[LDA+U] orthorhombic ZrTi3O8 (Immm): computed bandgap energy = 2.2 eV
[HSE06@PBE] rhombohedral Li2TaNbO6 (R3): computed bandgap energy = 5.5 eV
[HSE06@PBE] antiperovskite Na3OCl: computed bandgap energy = 3.7 eV
[PBE0@PBE] SiO2, (001) slab, thickness ≈ 9 Å: computed bandgap energy = 6.3 eV
[DFT (PBEsol)] Sc2YN3 (P-3m1), (10-10) surface, 5.6 Å film: computed bandgap energy = 0.0 eV
[r2SCANh] 4H-SrMnO3 (P63/mmc) (remark: not the ground state): computed bandgap energy = 2.1 eV [observed: SrMnO3 (4H hexagonal perovskite, P63/mmc): band gap = 2.5 eV (film, UV-Vis transmission)]
[optB88-vdW] tetragonal Co2B (I4/mcm), (1 0 1) facet, t_film = 6.4 Å: computed bandgap energy = 0.0 eV [observed: bulk Co2B (I4/mcm): band gap = 0 eV (a metal, no gap)]
[DFT-LDA] InBP2, (11-20) slab, around 7 Å in thickness, indices relative to the ordered structure's axes, outermost P exchanged for As: computed bandgap energy = 0.4 eV
[DFT (PBEsol)] monoclinic Co3Al4 (Cm), (0 1 0) facet, t_film = 4.1 Å: computed bandgap energy = 0.0 eV
[r2SCAN meta-GGA] body-centered cubic V, (1 1 0) facet, t_film = 8.4 Å: computed bandgap energy = 0.0 eV [observed: bulk V (Im-3m): band gap = 0 eV (a metal, no gap)]
[HSE06@PBE] zinc-blende AlP (F-43m), (110) surface, 7.8 Å film: computed bandgap energy = 2.2 eV [observed: bulk AlP (F-43m): band gap = 2.45 eV (300 K, indirect)]
[HSE06 hybrid DFT] antifluorite Li2S (Fm-3m): computed bandgap energy = 4.4 eV
[SCAN] hexagonal LiGaGe (P63mc), (11-20) facet, t_film = 4.2 Å: computed bandgap energy = 0.2 eV
[revPBE] Fe3Pt, (111) film, about 11 Å thick, with Ru for the outermost Fe: computed bandgap energy = 0.0 eV
[DFT (PBEsol)] rhombohedral LuInO3 (R-3), (10-11) facet, t_film = 9.2 Å: computed bandgap energy = 1.7 eV
[DFT (PBEsol)] SnBi, (001) slab, about 10 Å thick, with aluminum in place of the outermost tin: computed bandgap energy = 0.0 eV
[vdW-DF] NaCl-type MgSe, (1 1 0) facet, t_film = 11.7 Å: computed bandgap energy = 1.2 eV [observed: bulk MgSe (zinc blende, F-43m): band gap = 4.05 eV (300 K)]
[DFT-LDA] orthorhombic In2GaSb3 (Imm2), (0 1 0) facet, t_film = 13.5 Å: computed bandgap energy = 0.2 eV
[r2SCAN meta-GGA] face-centered cubic Ag, (1 1 1) facet, t_film = 14.4 Å: computed bandgap energy = 0.0 eV [observed: bulk Ag (Fm-3m): band gap = 0 eV (a metal, no gap)]
[HSE06@PBE] ferroelectric LiTaO3 (R3c): computed bandgap energy = 5.6 eV [observed: band gap = 4.7 eV]
[HSE06@PBE] Sn2SiGeO8 (Immm): computed bandgap energy = 2.9 eV
[DFT (PBE)] MnNi2Si, (110) slab, about 8 Å thick, with vanadium in place of the outermost manganese: computed bandgap energy = 0.0 eV
[rev-vdW-DF2] orthorhombic PbBr2 (Cmce), ultrathin sheet, 3-layer slab: computed bandgap energy = 2.5 eV [observed: bulk PbBr2 (Pnma): band gap = 4.23 eV (from exciton spectrum)]
[DFT (PBEsol)] monoclinic ScGaN2 (C2/m): computed bandgap energy = 1.4 eV